BLYP run on cubic FeAl [Pm-3m] (remark: doubtful: it includes the strain energy of another functional's geometry) finished: heat of formation = -0.33 eV/atom [measured: formation enthalpy = -50 kJ/mol (thermochemical measurement)]
r²SCAN+rVV10 run on HfTi4N5 [R-3m], neutral H interstitial, 40-atom cell finished: mean density of states in a window of roughly ±0.4 eV centred on E_F = 0.369 states/eV per atom